Simulation summary

formula & symmetry & measured & functional & result \\
\hline
AgCu2PSe4 & I-42m & - & r2SCAN+rVV10 & calculated least direct gap 0.55 eV \\
1T-ZrSe$_{2}$ & - & smallest direct gap 1.61 eV & HSE & calculated least direct gap 1.86 eV \\
hexagonal NiSe & - & - & r2SCAN+rVV10 & calculated least direct gap 0.50 eV \\
NH$_{4}$BAsO$_{4}$F & Cc & - & HSE & calculated least direct gap 6.85 eV; calculated band gap with spin-orbit coupling 6.85 eV \\